[SevenNet-0 (machine-learned potential)] CMoNNb (space group No. 5), -3% biaxial strain in the (001) plane: volume = 11 Å³ per atom
[PBEsol] Cd₂STe (space group No. 156), -0.75% biaxial strain in the (0001) plane: volume = 29 Å³ per atom
[PBEsol] Al₇As₂N₂P₃ (space group No. 44), +3% uniaxial strain along [001]: lattice constant a = 3.679 Å, lattice constant b = 3.681 Å, lattice constant c = 36.57 Å, density = 3.083 g/cm³, mean distance to the nearest neighbour = 2.216 Å, shortest distance from N to its first shell of neighbours = 2.026 Å
[PBEsol] W7Mo (space group P-4m2), -3% uniaxial strain along [110]: calculated band gap = 0.0 eV
[PBE] Si2CGe (space group R3m): volume = 15 Å³ per atom
[PBEsol] LaO₆SbSc₂ (space group No. 155), at 16 GPa: mean electron effective mass = 0.37 electron masses
[LDA] Se₂TaTe₂W (space group No. 156): density of states within about 0.2 eV of the Fermi level = 0.544 states/eV per atom
[PET-OMat-S (machine-learned potential)] NiAl2 (space group Fm-3m) (remark: without LO-TO splitting): highest zone-center phonon frequency = 298 cm⁻¹
[LDA] rutile NbO₂: volume = 12 Å³ per atom [measured: NbO2 (I41/a): volume = 11.71 Å³/atom (diffraction)]
[LDA] AgCoCu (space group No. 44), at 6 GPa: mean Fermi velocity = 2.288 10⁵ m/s, spin polarisation near the Fermi level = -76.34 %, largest spin moment on one atom = 1.540 μB
[PBEsol] CsCl-type CsBr (space group Pm-3m) (remark: without LO-TO splitting): highest zone-center phonon frequency = 69 cm⁻¹ [measured: highest zone-centre phonon = 76.39 cm⁻¹ (measured phonon dispersion)]
[r2SCAN] AsF₆Li (space group No. 148), +1.6% biaxial strain in the (0001) plane (remark: doubtful: two programs disagree under PBEsol): lattice constant a = 4.966 Å [measured: unstrained AsF6Li (R-3): a = 5.016, c = 13.028 Å (powder XRD)]
[LDA] HfPdNi (space group Pnma), at 10 GPa: calculated band gap = 0.0 eV
[PBE] Lu2ScAlO6 (space group P4/mmm): mean electron effective mass = 0.47 electron masses
[TPSS] AlO₃Y (space group No. 140): formation energy = -3.4 eV per atom [measured: AlO3Y (perovskite, Pnma): formation enthalpy = -1813.4 kJ/mol (298 K)]
[PBE] CuO (space group P42/mmc), -2% uniaxial strain along [110]: mean transverse strain = 0.896 %
[PBEsol] CuBS2 (space group I-42d), -1.2% biaxial strain in the (001) plane: strain normal to the (001) plane = 1.286 %
[EAM (force field)] L12 Cu₃Pt: shear modulus (Hill average) = 51.70 GPa, Young's modulus (Hill average) = 140.3 GPa, elastic constant C11 = 196.4 GPa, elastic constant C12 = 146.4 GPa, elastic constant C44 = 83.78 GPa, Poisson's ratio (Hill average) = 0.357
[PBEsol] NTi, -3% uniaxial strain along [001]: lowest optical phonon at the zone centre (negative if imaginary) = 517.6 cm⁻¹
[LDA (VWN)] Cl₂CrP₂W (space group No. 187), at 1 GPa: density of states within about 0.2 eV of the Fermi level = 0.817 states/eV per atom
[PBE] Fe₃Ga₂La₂Sm₃ (space group No. 199): lattice constant a = 9.588 Å
[LAK] brookite TiO2 (space group Pbca), +1% biaxial strain in the (001) plane, other dimensions held: mean electron effective mass = 1.82 electron masses [measured: unstrained TiO2 (anatase, I41/amd): electron mass = 1 m_e (approximate)]
[PBE+D3(BJ)] BiS₄V (space group No. 10), +1% biaxial strain in the (100) plane: longest distance from S to its first shell of neighbours = 2.405 Å, strain normal to the (100) plane = -0.745 %
[PBEsol] δ-AuSn (space group P63/mmc), +2% uniaxial strain along [11-20], other dimensions held (remark: without LO-TO splitting): highest zone-center phonon frequency = 160 cm⁻¹